With PET-OMat-S (machine-learned potential), we obtain for RhNiAuZn (space group F-43m) a softest optical mode frequency at q = 0 (negative if unstable) of 118.4 cm⁻¹.

Calculations on a sheet of NbMoS4 with PBE yield a cell parameter a of 3.277 Å, a unit-cell edge length b of 5.680 Å, a ⟨dNN⟩ of 2.431 Å and a separation of the outermost nuclei along the surface normal of 3.126 Å.

Calculations on Si5C4Ge (space group P3m1) (at 16 GPa) with PBEsol (remark: doubtful: the cell's symmetry or starting geometry may have kept it from a lower structure) yield an average volume per atom of 10.9 Å3/atom.

With r2SCAN, we obtain for Mn2SeSO8 (space group Amm2) (+2% biaxial strain in the (001) plane, other dimensions held) a ⟨dNN⟩ of 1.651 Å, a shortest bond length from Se to its first coordination sphere of 1.640 Å and a maximum first-shell bond length around selenium of 1.677 Å.

Calculations on GaAl3S4 (space group I-42m) (at 7.5 GPa) with r2SCAN yield an electronic density of states near the Fermi level (within about 0.2 eV) of 0.080 states/eV per atom.

With GFN1-xTB (tight binding), we obtain for β-silicon nitride (space group P6_3/m) (+1.2% biaxial strain in the (0001) plane) an average volume per atom of 11.5 Å3/atom. In the lab, unstrained Si3N4 (P63/m) shows a volume of 10.39 Å³/atom (200 K, diffraction).

Calculations on MoCSi (space group I4mm) (-0.8% biaxial strain in the (001) plane) with PBEsol yield a softest optical mode frequency at q = 0 (negative if unstable) of 103.5 cm⁻¹.

With PBE, we obtain for TiSi2O6 (space group C2) (+2% biaxial strain in the (100) plane, other dimensions held) a directional harmonic mean hole mass ⟨1/mh*⟩⁻¹ of 2.721 mₑ, an E_strain of 2.217 meV per atom and a mean in-plane stress (negative in compression) of 1.067 GPa.